First-principles data

Ga2TeSe (P63mc), neutral Se vacancy, 32-atom cell | PBE0@PBE | calculated maximum bandgap in the neighbourhood of the Fermi energy 1.079 eV | calculated highest occupied to lowest unoccupied eigenvalue gap 1.079 eV [lab value: GaTe0.5Se0.5 (alloy, monoclinic, C2/m): band gap = 1.8 eV (nanostructure, photoluminescence)]
Ti2Ag (I4/mmm), (001) surface, 5.9 Å film | PBE | work function φ 3.3 eV
CdMgS2 (P3m1), (11-20) face, 6.1 Å film | LDA (remark: doubtful: it includes the strain energy of another functional's geometry) | surface energy 0.7 J/m^2
MgAg2Al (Fm-3m), (110) face, 9.2 Å film | PBE+D3(BJ) | work function φ 4.3 eV
Ga3NPAs (Cm), (010) face, 7.3 Å film | PBEsol | electron affinity (EA) 3.9 eV
Pt3Rh5 (I4/mmm) | PBE | formation energy 0.0 eV atom⁻¹
NbReSi4 (C2/m), (100) face, 4.0 Å film | PBE | N(E) within ~0.2 eV of E_F 1.054 states/eV per atom
LiHFePO5 (P-1), neutral O vacancy (site 5 of 5), 36-atom cell | PBE (remark: not the ground state) | average outward movement of the atoms coordinating the defect site 0.087 Å | largest atomic shift in the host crystal 0.887 Å
ZnP2 (P41212), (001) surface, 18.4 Å film | PW91 | ionization potential 5.0 eV
W, (110) face, 11.2 Å film | r²SCAN | N(E) within ~0.2 eV of E_F 0.611 states/eV per atom
PbSiCTe, neutral missing Pb atom in a sheet, 36-atom cell | PW91 (remark: doubtful: the moment doesn't fit the electron count, so bands are partly filled on this k-mesh) | calculated highest occupied to lowest unoccupied eigenvalue gap 0.000 eV
GaY2N3 (P3m1), neutral Y-on-Ga antisite (site 2 of 2), 36-atom cell, from the pure elements | PBEsol | E_f -3.7 eV